According to HSE06+D3, cubic niobium iron antimonide (NbFeSb) (space group F-43m, No. 216) has a ΘD of 442 K. Measurements on it find a Debye temperature of 375 K (polycrystal, calorimetric, C/T vs T² fit below 11 K).

At the PBEsol, at 300 K with vibrations, on the crystal relaxed again in that level, scheelite-type BaWO4 (space group I41/a) shows a volume per atom of 16.7 Å³ per atom.

At the vdW-DF-cx level, monoclinic yttrium molybdenum oxide (Y2Mo4O15) (space group P2_1/c, No. 14) shows a volume per atom of 15.8 Å³ per atom. Experimentally, it has a volume of 15.79 Å³/atom (293 K, diffraction).

According to HSEsol, cubic lanthanum iron antimonide (LaFe4Sb12) (space group Im-3, No. 204) has a volume per atom of 22.3 Å³ per atom.

At the revTPSS level, K3B6O10Cl (space group R3m) shows a volume per atom of 13.3 Å³ per atom. Experiment gives it a volume of 12.91 Å³/atom (293 K, diffraction).

At the TASK level, orthorhombic barium bismuth indium sulfide (Ba2BiInS5) (space group Cmc2_1, No. 36) (lattice parameters and atomic positions from r2SCAN+rVV10) shows a calculated direct band gap of 2.94 eV.

According to PBEsol, orthorhombic CsB3O5 (space group P2_12_12_1, No. 19) has an a of 5.829 Å, a lattice constant b of 8.404 Å and a c lattice constant of 10.015 Å. Experiment gives it a = 6.18, b = 8.48, c = 9.17 Å (diffraction, on the paper's own axes).

At the LAK level, B4 ZnO shows a calculated energy band gap of 1.39 eV. Measurements on it find a band gap of 3.2 eV (bulk).

At the r2SCANh level, B20 CoSi (space group P2_13, No. 198) shows an a of 4.360 Å. When it is measured, a = 4.447 Å (FeSi type (B20), X-ray diffraction).

At the PBE level, Heusler Ru2MnSi (space group Fm-3m, No. 225) shows a formation enthalpy of -0.45 eV/atom.

At the G₀W₀@r2SCAN level, orthorhombic cesium mercury tin sulfide (Cs2HgSn3S8) (space group P2_12_12_1, No. 19) (lattice parameters and atomic positions from r2SCAN+rVV10) shows a calculated energy band gap of 3.08 eV. Experiment gives it a band gap of 2.72 eV (orthorhombic).

According to revPBE+D3, Ba5In4Te4S7 (space group Imm2) has an a of 4.373 Å, a lattice constant b of 38.804 Å and a c lattice constant of 7.288 Å. In the lab, it shows a = 4.376, b = 39.11, c = 7.345 Å (293 K, diffraction, on the paper's own axes).

At the HLE17 level, monoclinic Zn2MoO4(TeO3) (space group P2_1, No. 4) (r2SCAN-optimized structure) shows a calculated energy band gap of 3.62 eV.

According to r2SCAN+rVV10, tetragonal chromium silicide (Cr5Si3) (space group I4/mcm, No. 140) has an a of 9.143 Å and a c lattice constant of 4.621 Å. As measured, it has a = 9.17, c = 4.636 Å (tetragonal, X-ray diffraction).

According to HSE06, monoclinic GeP (lattice parameters and atomic positions from r2SCAN+rVV10) (remark: it relaxed far from the starting structure) has a calculated direct band gap of 1.34 eV. Measurements on it find a band gap of 0.9 eV.

According to revPBE+D3, Sc3CrO6 (space group R-3) (remark: in its own antiferromagnetic order) has a net magnetic moment μ of 0.00 μB per atom.